{"compound": "CeGa2O6Pb", "space_group": "No. 155", "method": "MACE-MPA-0 (machine-learned potential)", "V/N [Å^3/atom]": 12.1}
{"compound": "α-H2Mg", "space_group": "No. 136", "system": "external pressure of 4 GPa", "method": "DFT-PBE", "electron effective mass m* [mₑ]": 0.50}
{"compound": "PtSe2", "system": "isolated sheet", "method": "DFT-PBEsol", "lowest zone-center optical phonon frequency (negative if imaginary) [cm^-1]": 178.5}
{"compound": "SSe7W4", "space_group": "No. 6", "method": "PBE+D3(BJ)", "V/N [Å^3/atom]": 19.6}
{"compound": "Ge2NbSi2Zr3", "space_group": "No. 6", "method": "DFT-PBE", "average nearest-neighbor distance at the 7-coordinate Nb site [Å]": 2.761}
{"compound": "La3Pt2", "space_group": "No. 148", "system": "fixed La3Rh2 cell", "method": "DFT-r2SCAN", "electronic density of states near the Fermi level (within about 0.4 eV) [states/eV per atom]": 0.869}
{"compound": "TiWO5", "space_group": "Amm2", "system": "+3.6% biaxial strain in the (001) plane", "method": "DFT-PBEsol", "unit-cell parameter a [Å]": 3.896, "cell parameter along the b axis [Å]": 3.938, "c lattice constant [Å]": 12.41, "mass per unit volume [g cm⁻³]": 5.436, "mean nearest-neighbour distance [Å]": 1.913, "shortest center-to-vertex distance in the W coordination polyhedron [Å]": 1.815}
{"compound": "CdI4Sn", "space_group": "No. 12", "method": "rev-vdW-DF2", "V/N [Å^3/atom]": 38.5}
{"compound": "RuCuAg", "space_group": "I4mm", "method": "PET-OMAD-S (machine-learned potential)", "polycrystalline shear modulus in the Voigt-Reuss-Hill approximation [GPa]": 57.88, "Young's modulus (Voigt–Reuss–Hill average) [GPa]": 156.8, "C11 [GPa]": 265.6, "C12 [GPa]": 157.7, "C13 [GPa]": 147.9, "C33 [GPa]": 203.0}
{"compound": "HfZrNbN3", "space_group": "I4mm", "system": "-1% biaxial strain in the (110) plane", "method": "DFT-r2SCAN", "unit-cell parameter a [Å]": 3.170, "c lattice constant [Å]": 13.50, "mass per unit volume [g cm⁻³]": 9.909, "mean nearest-neighbour distance [Å]": 2.185, "shortest center-to-vertex distance in the Nb coordination polyhedron [Å]": 2.230, "longest Nb–neighbour distance in the first coordination sphere [Å]": 2.321}
{"compound": "Ge2Si", "space_group": "No. 119", "method": "MACE-MPA-0 (machine-learned potential)", "V/N [Å^3/atom]": 22.2}
{"compound": "Al3As2Sb", "space_group": "No. 119", "method": "DFT-PBEsol", "theoretical bandgap [eV]": 1.02}
{"compound": "Cs2CdPbBr6", "space_group": "Fm-3m", "system": "-2% biaxial strain in the (001) plane", "method": "PET-OMat-S (machine-learned potential)", "V/N [Å^3/atom]": 38.1}
{"compound": "Co3InS2Sn", "space_group": "No. 166", "system": "+3% isotropic strain within the (11-20) plane", "method": "DFT-PBE", "ε_zz (z normal to the (11-20) plane) [%]": -1.514}
{"compound": "Mg2Hg3SeTe4", "space_group": "Imm2", "method": "DFT-r2SCAN", "theoretical bandgap [eV]": 0.50}
{"compound": "CrNaSSe", "space_group": "No. 160", "method": "PET-OMat-S (machine-learned potential)", "remark": "without LO-TO splitting", "highest Γ-point phonon frequency [cm^-1]": 300}
{"compound": "AsGaInP", "space_group": "No. 8", "method": "DFT-PBEsol", "mass per unit volume [g cm⁻³]": 5.036, "mean nearest-neighbour distance [Å]": 2.432, "unit-cell parameter a [Å]": 13.51, "cell parameter along the b axis [Å]": 4.072, "c lattice constant [Å]": 11.56, "conventional-cell β [degrees]": 115.4}
{"compound": "HfMo3N4", "space_group": "C2/m", "system": "+2.4% uniaxial strain along [100]", "method": "DFT-PBE", "V/N [Å^3/atom]": 10.7}
{"compound": "AgCaMgN", "space_group": "No. 216", "method": "DFT-HSE06", "remark": "doubtful: the gap is so narrow that the bands may be crossed or inverted", "theoretical bandgap [eV]": 0.10}
{"compound": "NbReS8SnW", "space_group": "No. 25", "method": "DFT-PBE", "electronic density of states near the Fermi level (within about 0.4 eV) [states/eV per atom]": 0.348}
{"compound": "AuCo4In3", "space_group": "No. 187", "system": "external pressure of 5 GPa", "method": "DFT-PBEsol", "unit-cell parameter a [Å]": 2.842, "c lattice constant [Å]": 17.76, "mass per unit volume [g cm⁻³]": 10.39, "mean nearest-neighbour distance [Å]": 2.543, "shortest center-to-vertex distance in the In coordination polyhedron [Å]": 2.715, "longest In–neighbour distance in the first coordination sphere [Å]": 2.842}
{"compound": "GaB5N4P2", "space_group": "Cm", "system": "at 2 GPa", "method": "PBE+D3(BJ)", "V/N [Å^3/atom]": 11.4}
{"compound": "L12 InPt3", "method": "DFT-PBEsol", "electronic density of states near the Fermi level (within about 0.2 eV) [states/eV per atom]": 0.775, "average v_F [10⁵ m/s]": 3.858}
{"compound": "GaInO3", "space_group": "No. 8", "method": "MACE-MPA-0+D3(BJ) (machine-learned potential)", "V/N [Å^3/atom]": 12.4, "observed": "GaInO3 (P63/mmc): volume 11.42 Å³/atom (diffraction)"}
{"compound": "Li2Se2V", "space_group": "No. 115", "system": "nonmagnetic calculation", "method": "DFT-PBEsol", "V/N [Å^3/atom]": 19.5}
{"compound": "Hg2Se3TeZn2", "space_group": "No. 6", "method": "DFT-PBEsol", "formation energy [eV/atom]": -0.37}
{"compound": "CrFeBr6", "system": "sheet, -1.6% biaxial strain in its plane", "method": "rSCAN", "remark": "not the ground state", "net spin moment [μ_B/atom]": 1.00}
{"compound": "Co3AsO4F3", "space_group": "R3", "method": "PBE+U", "formation energy [eV/atom]": -1.78}
{"compound": "hexagonal close-packed Al", "method": "PET-MAD-S 1.6 (machine-learned potential)", "V/N [Å^3/atom]": 16.0, "observed": "Al (Fm-3m): volume 16.41 Å³/atom (diffraction)"}
{"compound": "As2PbSn", "space_group": "No. 160", "system": "fixed PbGeAs2 cell", "method": "PBE+D3(BJ)", "mean nearest-neighbour distance [Å]": 2.629, "average nearest-neighbor distance at the 4-coordinate Sn site [Å]": 2.611}
{"compound": "Ge2NiPd", "space_group": "No. 31", "system": "+2.25% isotropic strain within the (001) plane", "method": "DFT-r2SCAN", "V/N [Å^3/atom]": 15.1}
{"compound": "TaNbAs2", "space_group": "Imm2", "system": "+2.4% biaxial strain in the (100) plane", "method": "MACE-MPA-0+D3(BJ) (machine-learned potential)", "V/N [Å^3/atom]": 17.5}